Computed values

- zb-GaN:Mg,Ti with Mg on 25% and Ti on 25% of cation sites, relaxed lattice parameters and positions (zero stress), one Ga24Mg12Ti12N48 SQS, no configurational averaging: DFT-LDA (remark: the same calculation in HSE06 missed its lab check) calculated band gap (counting any defect levels) 1.23 eV
- anatase TiO2 co-doped with 1 Gd substituting for Ti and 1 interstitial H per 8 formula units, lowest in energy of the arrangements tried, cell shape and volume relaxed, space group P1: DFT (PBEsol) (remark: not checked against measurements; 4f levels left out) calculated band gap 2.29 eV
- a parallel bilayer of WS2 in AbA BcB stacking, at -2% biaxial strain, sites lettered from the bottom, anions in capitals: rev-vdW-DF2 (remark: not checked against measurements) calculated band gap 1.54 eV
- few-layer WSe2 (N = 4, stacking order AbA BcB CbC BaB), registry given bottom first, anions in caps: DFT-LDA (remark: not checked against measurements) calculated band gap 1.00 eV
- polar orthorhombic (Pca21) ZrO2 with Ce on 12.5% of the cation sites, (111) film at 0% biaxial strain, one quasi-random Zr28Ce4O64 cell: DFT-LDA (remark: not checked against measurements) calculated band gap (counting any defect levels) 2.08 eV
- perovskite (SrTiO3)_4 containing 1 substitutional Hf at Ti positions, (001) film, +3% epitaxial strain, P2 structure: DD-PBE0 on r2SCAN+rVV10 geometries (remark: not checked against measurements; for one orientation of the dopants) calculated band gap 4.41 eV
- La-substituted wurtzite GaN (8.33% cation-site substitution), 0 GPa, one Ga44La4N48 quasirandom supercell, lowest of the unconstrained ferroelectric switching paths found, 48 formula units: HSE06 on r2SCAN+rVV10 geometries calculated band gap (at the transition state) 2.71 eV
- monoclinic HfO2 of space group P21/c doped with La (6.25% of cation sites) and Si (3.12% of cation sites), compensated by vacancies on 1.56% of O sites, relaxed lattice parameters and positions (zero stress), one Hf29La2SiO63 SQS, no configurational averaging: r2SCAN+rVV10 (remark: not checked against measurements) calculated band gap (counting any defect levels) 4.66 eV
- La-substituted wurtzite GaN (16.7% cation-site substitution), film orientation (0001), biaxial strain +3%, one Ga40La8N48 SQS, switching path: uniform, via layered hexagonal: HSE06 on r2SCAN+rVV10 geometries calculated band gap (at the transition state) 2.31 eV
- tetragonal (P42/nmc) HfO2 with Sn on 12.5% of the cation sites, stress-free, one quasi-random Hf28Sn4O64 cell: HSE06 hybrid DFT (remark: not checked against measurements; the tetragonal cell is distorted, and is tetragonal only on average) calculated band gap (counting any defect levels) 5.60 eV
- tetragonal Hf0.5Zr0.5O2 (P42/nmc), polar-phase (111) in-plane lattice, ε∥ = -1%, this phase in its lowest-energy epitaxial orientation, single quasirandom Hf16Zr16O64 supercell: HSE06 on r2SCAN+rVV10 geometries (remark: not checked against measurements) calculated band gap 5.92 eV
- polar orthorhombic ZrO2 (space group 29) with a cation-site Ti fraction of 6.25%, (111) thin film, in-plane biaxial strain +1%, one Zr30Ti2O64 quasirandom supercell, homogeneous ferroelectric switching with the path passing through the tetragonal polymorph: HSE06 on r2SCAN+rVV10 geometries calculated band gap (at the transition state) 4.81 eV
- polar orthorhombic (Pca21) ZrO2 with Sr on 3.12% of the cation sites and compensating vacancies on 1.56% of the O sites, polar-phase (001) in-plane lattice, ε∥ = 0%, this phase in its lowest-energy epitaxial orientation, single quasirandom Zr31SrO63 supercell: HSE06 on r2SCAN+rVV10 geometries (remark: not checked against measurements) calculated band gap (counting any defect levels) 5.07 eV
- Y-substituted wurtzite GaN (16.7% cation-site substitution), (0001) thin film, -3% epitaxial strain, one Ga40Y8N48 SQS supercell, lowest unconstrained path found for ferroelectric switching of 48 f.u.: HSE06 on r2SCAN+rVV10 geometries calculated band gap (at the transition state) 3.06 eV
- rutile TiO2 with 1 Ti replaced by Ge in a supercell of 8 formula units, epitaxial (001) film, -2% in-plane biaxial strain, C2/m symmetry: DFT-LDA (remark: not checked against measurements) calculated band gap 1.82 eV
- polar orthorhombic (Pca21) HfO2 with B on 6.25% of the cation sites and compensating vacancies on 1.56% of the O sites, stress-free, single Hf30B2O63 special quasirandom structure, collective polarization reversal through the Pbcm intermediate with oxygen crossing the cation planes: HSE06 on r2SCAN+rVV10 geometries calculated band gap (at the transition state) 4.88 eV
- wurtzite-type Zn0.67Mg0.33O containing 2.08 at.% substitutional selenium on an anion basis, relaxed lattice parameters and positions (zero stress), one Zn32Mg16O47Se SQS, no configurational averaging: r2SCAN meta-GGA (remark: the same calculation in HSE06 missed its lab check) calculated band gap (counting any defect levels) 1.88 eV
- bilayer of WSSe (S-W-Se from the bottom) on MoSSe (S-Mo-Se from the bottom) in AbA BcB stacking, sites labeled bottom to top, uppercase for anions and lowercase for cations, strained to the same lattice parameter: DFT-LDA (remark: not checked against measurements) calculated band gap 1.09 eV
- cation-deficient wurtzite Al0.75Sc0.25N with 4.17% of cation sites vacant to compensate Zr on 12.5% of cation sites, 0 GPa, one Al28Sc12Zr6N48 quasirandom supercell, lowest of the unconstrained ferroelectric switching paths found, 48 formula units: HSE06 on r2SCAN+rVV10 geometries calculated band gap (at the transition state) 3.12 eV
- anatase polymorph of TiO2 with 4 In and 4 Ta incorporated substitutionally at Ti sites for every 8 formula units, energetically most favorable arrangement found, stress-free cell (P2/c): DD-PBE0 on r2SCAN+rVV10 geometries (remark: not checked against measurements) calculated band gap 5.87 eV
- rs-AlN with 6.25 cation% Zn and 2.08 cation% W, relaxed lattice parameters and positions (zero stress), one Al44Zn3WN48 SQS, no configurational averaging: HSE06 on r2SCAN+rVV10 geometries (remark: this method missed its lab check) calculated band gap (counting any defect levels) 2.30 eV
- polar o-phase of HfO2 (Pca2₁), (011) film, -3% biaxial strain, homogeneous switching via the tetragonal phase: HSE06 on r2SCAN+rVV10 geometries calculated band gap (at the transition state) 6.33 eV
- rs-GaN with 8.33 cation% Mg and 8.33 cation% Hf, relaxed lattice parameters and positions (zero stress), one Ga40Mg4Hf4N48 SQS, no configurational averaging: DFT (PBEsol) (remark: the same calculation in HSE06 missed its lab check) calculated band gap (counting any defect levels) 1.12 eV
- polar orthorhombic (Pca21) Hf0.5Zr0.5O2 with Ga on 3.12% of the cation sites and Ta on 3.12% of the cation sites, relaxed lattice parameters and positions (zero stress), one Hf15Zr15GaTaO64 SQS, no configurational averaging: r2SCAN meta-GGA (remark: not checked against measurements) calculated band gap (counting any defect levels) 4.19 eV
- antipolar orthorhombic (Pbca) ZrO2 with Ba on 3.12% of the cation sites and compensating vacancies on 1.56% of the O sites, clamped to the polar phase's (111) plane at -2% biaxial strain, in its own lowest orientation, one quasi-random Zr31BaO63 cell: DFT (PBEsol) (remark: not checked against measurements) calculated band gap (counting any defect levels) 3.70 eV
- polar orthorhombic (Pca21) ZrO2 with Lu on 12.5% of the cation sites and Nb on 12.5% of the cation sites, σ = 0, Zr24Lu4Nb4O64 SQS (one configuration), homogeneous P reversal through P4_2/nmc: HSE06 on r2SCAN+rVV10 geometries calculated band gap (at the transition state) 4.73 eV
- rock salt AlN with Zn on 33.3% of the cation sites and V on 16.7% of the cation sites, stress-free, one quasi-random Al24Zn16V8N48 cell: r2SCAN meta-GGA (remark: the same calculation in HSE06 missed its lab check) calculated band gap (counting any defect levels) 0.59 eV
- RP Ba2TiO4, (001) film at 0% biaxial strain, space group Fmm2: G0W0@PBEsol on r2SCAN+rVV10 geometries (remark: not checked against measurements) calculated band gap 4.08 eV
- SrZrO3 (Pnma): DD-PBE0 on r2SCAN+rVV10 geometries calculated band gap 5.77 eV
- anatase TiO2 co-doped with 1 Er on Ti and 1 F on O sites per 8 formula units, lowest arrangement found, stress-free, space group Cmm2: DD-PBE0 on r2SCAN+rVV10 geometries (remark: not checked against measurements; 4f levels left out) calculated band gap 3.66 eV
- P42/nmc tetragonal ZrO2, Zn on 3.12% of cation sites, compensating O vacancies on 1.56% of O sites, polar-phase (001) in-plane lattice, ε∥ = 0%, this phase in its lowest-energy epitaxial orientation, single quasirandom Zr31ZnO63 supercell: DFT (PBEsol) (remark: not checked against measurements) calculated band gap (counting any defect levels) 3.97 eV
- gadolinium aluminate perovskite (Pnma): DFT-LDA (remark: this method missed its lab check; 4f levels left out) calculated band gap 5.36 eV [experiment: optical gap = 7.08 eV (host exciton energy)]